HfS3Se5Sn3 (P3m1) / rVV10 / calculated E_g^dir 0.749 eV
α-mercury(II) sulfide, shear strain of +1.5% between the [0001] and [1-100] directions / r2SCAN / calculated E_g^dir 1.900 eV; vs observed: unstrained HgS (P3121): band gap 2.0 eV (red form)
GeSb2Se5Sn (R3m) / HSE06 / calculated E_g^dir 0.204 eV
rhombohedral tetraaluminium tricarbide (R-3m), -4.5% strain along the [1-100] axis, no transverse cell relaxation / SCAN / calculated E_g^dir 2.235 eV
K2Na2OSe (P4mm), +1.6% biaxial strain in the (100) plane, other dimensions held / r2SCAN+D4 / calculated E_g^dir 2.264 eV
CaSe3Sn2 (Immm), shear strain of +2.25% between the [001] and [010] directions / DD-RSH-CAM / calculated E_g^dir 0.840 eV
Au2MgSiTe4 (I-4) / HSE06 / calculated E_g^dir 0.931 eV
magnesium carbodiimide (R-3m), shear strain of +2.25% between the [11-20] and [1-100] directions / GW (G0W0@r2SCAN) / calculated E_g^dir 6.837 eV
cubic calcium difluoride, +2% strain applied along the [110] axis / HISS / calculated E_g^dir 10.80 eV; vs observed: unstrained CaF2 (Fm-3m): smallest direct gap 12.1 eV (far-UV reflectance)
C2HgN2S2 (P2_1/c) / r2SCAN+D3(BJ) / calculated E_g^dir 2.823 eV
BiGeTe3 (R-3), +4.5% strain along the [1-100] axis, no transverse cell relaxation / DD-r2SCANH / calculated E_g^dir 0.767 eV
Na2CaSnCl6 (R3) / B3LYP+SOC / calculated E_g^dir 5.041 eV / Voigt–Reuss–Hill shear modulus 9.86 GPa / Young's modulus (Voigt–Reuss–Hill average) 25.95 GPa / elastic stiffness coefficient c11 35.92 GPa / elastic stiffness coefficient c12 17.72 GPa / elastic stiffness coefficient c13 17.86 GPa
HfO4Zn2 (C2/m), biaxially strained by +1% in the (010) plane, cell otherwise fixed / mBEEF / calculated E_g^dir 3.505 eV
AgGaCl4 (I-4) / vdW-DF (remark: doubtful: it relaxed to a cell whose proportions differ from the given one's by over 8%) / calculated E_g^dir 3.143 eV
Al2Cd2Se3Te2 (P-3m1) / rVV10 / calculated E_g^dir 0.820 eV
ScNiAs (F-43m), -1% biaxial strain in the (001) plane / HLE17 / calculated E_g^dir 1.080 eV
beta-Y2Si2O7 (C2/m) / HISS / calculated E_g^dir 7.493 eV
Al2Se2Te (I4_1md) / r2SCAN / calculated E_g^dir 3.060 eV
ordered Cd0.5Zn0.5Se0.5Te0.5 (R3m) / HSE06 / calculated E_g^dir 1.614 eV
HgO6Zn5 (C2/m) / HSE06 / calculated E_g^dir 1.286 eV
NbOsP (F-43m) / PBEsol (remark: doubtful: the gap is so narrow that the bands may be crossed or inverted) / calculated E_g^dir 1.517 eV
Cl6InSeTl (I-4) / GW (G0W0@r2SCAN) / calculated E_g^dir 4.143 eV
ordered AlAs0.5P0.5 (R3m) / r2SCAN / calculated E_g^dir 2.602 eV
Ag2BaSSiTe3 (Cm) / LDA / calculated E_g^dir 0.634 eV